{"formula": "AlBN2", "sg": "R3m", "xc": "HSE06", "calculated E_gap [eV]": 4.47}
{"formula": "AlPd2Y", "sg": "#194", "case": "(0001)-plane biaxial strain: +2%", "xc": "HSE06", "calculated E_gap [eV]": 0.00}
{"formula": "PbAl8", "sg": "#139", "case": "in the Al8Ge lattice", "xc": "HSE06", "calculated E_gap [eV]": 0.00}
{"formula": "Ga3In5Se7S", "sg": "#156", "xc": "GW (G₀W₀@PBEsol)", "calculated E_gap [eV]": 1.27}
{"formula": "RuAsSe", "sg": "#14", "xc": "PBEsol", "calculated E_gap [eV]": 0.68}
{"formula": "Cd8SeTe7", "sg": "#25", "case": "in the Hg8SeTe7 lattice", "xc": "LAK", "calculated E_gap [eV]": 1.18}
{"formula": "BaRh2S6", "sg": "P-31m", "xc": "HSE06", "calculated E_gap [eV]": 0.00}
{"formula": "Hg3Ta", "sg": "#187", "case": "in the TaAu3 lattice", "xc": "HSE06", "calculated E_gap [eV]": 0.00}
{"formula": "AlAg2NaCl6", "sg": "#225", "xc": "HSE06", "calculated E_gap [eV]": 3.08}
{"formula": "Sb2Si3S9", "sg": "#176", "case": "(0001)-plane biaxial strain: -1%", "xc": "rev-vdW-DF2", "calculated E_gap [eV]": 1.88}
{"formula": "AuLi3Cl4", "sg": "#160", "xc": "HSE06", "calculated E_gap [eV]": 3.02}
{"formula": "TeAsI", "sg": "#12", "xc": "GW (G₀W₀@PBE)", "calculated E_gap [eV]": 0.95}
{"formula": "cubic ZrBaO3", "case": "(110)-plane biaxial strain: -2%", "xc": "TM", "calculated E_gap [eV]": 3.18, "experiment": "unstrained ZrBaO3 (cubic perovskite, Pm-3m): band gap = 5.33 eV"}
{"formula": "PdCaGe", "sg": "#14", "case": "in the CaPdSi lattice", "xc": "HSE06", "calculated E_gap [eV]": 0.00}
{"formula": "Ir2PtCoSi5", "sg": "#156", "xc": "HSEsol", "calculated E_gap [eV]": 0.00}
{"formula": "SrB2S4", "sg": "R-3", "case": "+3% biaxial strain in the (0001) plane", "xc": "HSE06", "calculated E_gap [eV]": 4.03}
{"formula": "MoNb3Ti2C4", "sg": "#156", "xc": "HSE06", "calculated E_gap [eV]": 0.00}
{"formula": "Nb4GaC2P", "sg": "P-6m2", "xc": "PBEsol", "calculated E_gap [eV]": 0.00}
{"formula": "HfMnRhIr", "sg": "P-42m", "xc": "PBEsol", "calculated E_gap [eV]": 0.00}
{"formula": "AlGa2In2Sb5", "sg": "#20", "xc": "SCAN0", "calculated E_gap [eV]": 1.18}
{"formula": "C10H12P2O4", "sg": "#2", "case": "2 GPa", "xc": "SOGGA11", "calculated E_gap [eV]": 3.70}
{"formula": "CsBaP", "sg": "F-43m", "xc": "BLYP", "calculated E_gap [eV]": 0.88}
{"formula": "MoLa2O6", "sg": "#121", "xc": "GW (G₀W₀@HSE06)", "calculated E_gap [eV]": 5.96, "experiment": "band gap = 3.65 eV (powder, absorption edge from reflection spectrum)"}
{"formula": "AuCo4Ta", "sg": "#216", "case": "antiferromagnetic order between adjacent (001) planes", "xc": "HSEsol", "calculated E_gap [eV]": 0.00}
{"formula": "IrIn2", "sg": "Fddd", "case": "-2.25% uniaxial strain along [100], other dimensions held", "xc": "HSE06", "calculated E_gap [eV]": 0.00}
{"formula": "In3PAsSb", "sg": "#6", "case": "-1.2% axial strain in the [100] direction", "xc": "SCAN", "calculated E_gap [eV]": 0.00}
{"formula": "NaRuBiSbO6", "sg": "R3", "case": "+1.2% biaxial strain in the (0001) plane", "xc": "r2SCAN", "calculated E_gap [eV]": 0.00}
{"formula": "Zr2Al2Se3S3", "sg": "#6", "case": "in the Sc2Zr2Se3S3 lattice", "xc": "LDA", "calculated E_gap [eV]": 0.00}
{"formula": "CoUP2", "sg": "#129", "xc": "LDA", "calculated E_gap [eV]": 0.00}
{"formula": "1T-ZrTe2", "sg": "#164", "xc": "SCAN", "calculated E_gap [eV]": 0.00}
{"formula": "VPd6In", "sg": "P4/mmm", "case": "at 10 GPa", "xc": "PBEsol+SOC", "calculated E_gap [eV]": 0.00}
{"formula": "C4F6", "sg": "#166", "case": "4.5 GPa", "xc": "rVV10", "calculated E_gap [eV]": 5.52}